HSE run on K4Cu2SbBi (Amm2), Si substituting for Sb, 1 in 4 (remark: doubtful: it includes the strain energy of another functional's geometry) finished: energy of substitution = 2.33 eV
PBEsol+DMFT run on Co2MgSi (Immm, no. 71) finished: highest long-lived on-site d-electron moment in the paramagnetic (PM) phase = 0.150 μB, maximum equal-time d-shell moment = 1.307 μB, quasi-particle mass in units of the bare band mass = 1.410
HSE run on Sc5ZrSb6 (C2/m), neutral Sc vacancy (site 3 of 3), 48-atom cell, from the pure elements (remark: doubtful: it includes the strain energy of another functional's geometry) finished: defect formation enthalpy ΔH_f = 2.97 eV
HSE run on cobalt(III) phosphate (Pnma, no. 62) (remark: not the ground state) finished: theoretical largest energy gap near the Fermi level = 2.781 eV, theoretical electronic gap between occupied and empty levels = 2.781 eV, largest on-site spin moment = 3.167 μB [lab value: ordered moment = 3.1 μB (for Co, neutron powder diffraction)]
TASK run on TiRuFeGe (F-43m, no. 216) finished: theoretical minimum direct band gap = 0.360 eV
LDA run on moganite (SiO2) (C2/c), Li substituting for Si (site 2 of 2), 1 in 18 (remark: doubtful: it includes the strain energy of another functional's geometry) finished: energy of substitution = 11.16 eV
r²SCAN run on orthorhombic calcium metagermanate perovskite, palladium-on-calcium substitution, 1-in-8 replacement finished: total spin moment per cell = 2 μB, largest on-site spin moment = 1.328 μB
PET-OMAD-S (machine-learned potential) run on SrYGa (P4/nmm), neutral Y vacancy, 24-atom cell, from the pure elements finished: defect formation enthalpy ΔH_f = 2.14 eV
r²SCAN run on potassium tetrafluorozincate (I4/mmm, no. 139), sulfur-on-fluorine substitution (6-fold site), 1-in-20 replacement finished: energy of substitution = 5.89 eV
WC run on InGa4P4Sb (Imm2), (100) surface, 7.9 Å film finished: ionization potential (IP) = 5.08 eV
AM05 run on Pd6SnTe2 (P-62m, no. 189) finished: density of states within about 0.4 eV of the Fermi energy = 0.443 states/eV per atom
GGA-PBEsol run on Ba4GeBr4 (C2/m, no. 12) finished: G_H = 7.11 GPa, aggregate Young's modulus Y (VRH) = 18.58 GPa, Poisson's ratio (Hill) = 0.307, longitudinal acoustic velocity (polycrystalline average) = 2.486 km/s, shear sound speed (polycrystalline) = 1.312 km/s